We ran PBE on Na3ClI2 in P-3m1 (-1.5% biaxial strain in the (0001) plane) (remark: without LO-TO splitting) and found that its highest-frequency Γ mode without LO–TO splitting is 194 1/cm.
We ran PET-OMat-S (machine-learned potential) on ordered Sn0.125Si0.875 in R3, rhombohedral (at 3 GPa) (remark: without LO-TO splitting) and found that its highest-frequency Γ mode without LO–TO splitting is 482 1/cm.
We ran Stillinger-Weber (force field) on Zn6SeS2Te3 in P31m, trigonal (+1.6% biaxial strain in the (0001) plane) (remark: without LO-TO splitting) and found that its highest-frequency Γ mode without LO–TO splitting is 401 1/cm.
We ran r²SCAN on magnesium silicon nitride in P3m1, trigonal (remark: without LO-TO splitting) and found that its highest-frequency Γ mode without LO–TO splitting is 1061 1/cm. As measured, MgSiN2 (wurtzite-derived orthorhombic, Pna21) has a highest zone-centre phonon of 1026 cm⁻¹ (powder, Raman).
When Zn8S4Se3Te in P3m1, trigonal is calculated with Stillinger-Weber (force field) (remark: without LO-TO splitting), the highest-frequency Γ mode without LO–TO splitting is 452 1/cm.
When La2Ag4ZnAl in R-3m is calculated with PET-OMAD-S (machine-learned potential) (remark: without LO-TO splitting), the highest-frequency Γ mode without LO–TO splitting is 241 1/cm.
When ordered Mg0.5Zn0.5O in P4/mmm, tetragonal is calculated with LAK (remark: doubtful; without LO-TO splitting), the highest-frequency Γ mode without LO–TO splitting is 523 1/cm.
We ran SevenNet-0 (machine-learned potential) on Ta3Mo3N4 in P4mm, tetragonal (remark: without LO-TO splitting) and found that its highest-frequency Γ mode without LO–TO splitting is 557 1/cm.